First-principles data

HSE06 run on Sc2Ni3 intermetallic (Cmce) finished: elastic Debye temperature = 319.6 K
SevenNet-l3i5 (machine-learned potential) run on Ba3CaHf2O8 (barium calcium hafnium oxide) (P-3m1) finished: volume = 19 Å³/atom
r²SCAN run on Sc2FeGa4Sn2 (I4/mmm), -0.75% biaxial strain in the (001) plane finished: volume = 19 Å³/atom
rVV10 run on C3H2F6O4S2 (P21), at 1 GPa finished: volume = 12 Å³/atom [observed: C3H2F6O4S2 (P21) at ambient pressure: volume = 13.13 Å³/atom (294 K, diffraction)]
PBEsol run on Mn3Co2PtIr2 (Fmm2), on the lattice of Mn3Co2PtNi2 finished: magnetic moment = 0.0 μB/atom
PBEsol run on BaSrRhH5 (barium strontium rhodium hydride) (Imm2) (remark: without LO-TO splitting) finished: highest zone-center phonon = 1734 cm-1
PET-OMAD-S+D3(BJ) (machine-learned potential) run on In4ZrTe4 (indium zirconium telluride) (P-1), ε_[001] = +2%, uniaxial finished: volume = 28 Å³/atom
r²SCAN-L run on NaLaNiCuAs2 (P-6m2), under biaxial strain of +0.8% in the (0001) plane finished: density of states within about 0.4 eV of the Fermi level = 0.556 states/eV per atom